Computed values

[PBEsol] ordered Cd0.5Zn0.5O (Cm, monoclinic): V/N = 13.8 A^3/atom
[MACE-MPA-0+D3(BJ) (machine-learned potential)] lithium bismuth oxide (LiBiO3) (R-3c, rhombohedral): V/N = 12.2 A^3/atom
[vdW-DF-cx] osbornite (TiN) (remark: without LO-TO splitting): highest phonon wavenumber at q = 0 (without LO–TO splitting) = 545 cm^-1
[TPSS] La2FeAlO6 (P4/mmm): D(E) averaged from about 0.2 eV below to about 0.2 eV above E_F = 0.259 states/eV per atom, spin polarization near E_F = -57.24 %
[MS2] Zr2NTe (P4/mmm, tetragonal): D(E) averaged from about 0.2 eV below to about 0.2 eV above E_F = 0.749 states/eV per atom, average Fermi velocity = 5.795 10⁵ m/s
[PBE] scandium aluminum carbide (ScAl3C3) (P63/mmc, hexagonal): heat of formation = -0.41 eV atom⁻¹
[PBE] TaVSe5 (Pm): D(E) averaged from about 0.2 eV below to about 0.2 eV above E_F = 0.694 states/eV per atom, spin polarization near E_F = 39.60 %, largest on-site spin moment = 1.051 Bohr magnetons
[PBEsol] scandium indium aluminum nitride (Sc3In2AlN6) (C2/m, monoclinic), under biaxial strain of -1.6% in the (001) plane: directionally averaged hole effective mass (harmonic mean) = 0.717 mₑ, strain energy = 7.495 meV per atom, half-trace of the in-plane stress tensor (compression negative) = -6.724 GPa
[PBEsol] vanadium iron oxide (VFeO3) (R3, rhombohedral), in the CrFeO3 lattice: magnetic moment = 0.00 μB/atom; vs experiment: unstrained VFeO3 (phase not stated): saturation moment per atom = 0.03 μB (4.2 K, at 11 kG, weak net moment, vibrating coil magnetometer)
[WC] YSbTeSe (R3m, rhombohedral): D(E) averaged from about 0.2 eV below to about 0.2 eV above E_F = 0.486 states/eV per atom, average Fermi velocity = 4.409 10⁵ m/s
[PET-OMat-S (machine-learned potential)] ScTaFe3Pt3 (P-4m2) (remark: without LO-TO splitting): highest phonon wavenumber at q = 0 (without LO–TO splitting) = 246 cm^-1
[PBE] copper antimonide (Cu3Sb2) (Pn-3m, cubic): D(E) averaged from about 0.2 eV below to about 0.2 eV above E_F = 0.584 states/eV per atom
[PBEsol] calcium sulfide (CaS) (Fm-3m, cubic), in the SrS lattice (remark: without LO-TO splitting): highest phonon wavenumber at q = 0 (without LO–TO splitting) = 143 cm^-1; vs experiment: unstrained CaS (Fm-3m): highest zone-centre phonon = 232 cm⁻¹ (infrared spectroscopy)
[PBE+D3(BJ)] ordered SnS1.75Se0.25 (Cm, monoclinic), under biaxial strain of +1.5% in the (100) plane (remark: doubtful): CBM effective mass = 0.37 mₑ
[PET-OMAD-S (machine-learned potential)] ordered Hf0.5Ti0.5B (R-3m, rhombohedral): lowest q = 0 optical phonon frequency ν_opt (minus sign if imaginary) = 219.5 cm^-1
[PET-OMat-S (machine-learned potential)] molybdenum iridium oxide (MoIrO6) (P4/mmm, tetragonal), pressurized to 10 GPa: V/N = 13.1 A^3/atom
[PBE] intermetallic Mn2CoNi (Pmmm, orthorhombic), under biaxial strain of -1.2% in the (010) plane: largest on-site spin moment = 2.419 Bohr magnetons, strain energy = 2.520 meV per atom, half-trace of the in-plane stress tensor (compression negative) = -2.999 GPa
[PET-OMAD-S+D3(BJ) (machine-learned potential)] MgZnSe2 (P3m1), +0.8% biaxial strain in the (0001) plane: V/N = 23.7 A^3/atom
[r²SCAN] BN (F-43m), -1.5% biaxial strain in the (111) plane: calculated E_g (direct) = 9.241 eV; vs experiment: BN (hexagonal (layered), P63/mmc): smallest direct gap = 6.42 eV (film, 300 K, photocurrent excitation spectroscopy)
[rigid-ion Morse (force field)] ordered ZnSn0.5Ge0.5O3 (R3, rhombohedral), under biaxial strain of -2.4% in the (0001) plane: strain energy = 16.27 meV per atom, half-trace of the in-plane stress tensor (compression negative) = -10.73 GPa
[GW (G₀W₀@PBEsol)] ordered LiCl0.75Br0.25 (C2/m, monoclinic), under biaxial strain of +3% in the (001) plane: calculated E_gap = 7.85 eV
[vdW-DF-cx] B2 TaRu: D(E) averaged from about 0.2 eV below to about 0.2 eV above E_F = 1.496 states/eV per atom
[HSE06] cubic SrVO3 (Pm-3m): calculated E_gap = 0.00 eV
[PBEsol] intermetallic AuAgAl4 (Cccm, orthorhombic): V/N = 17.2 A^3/atom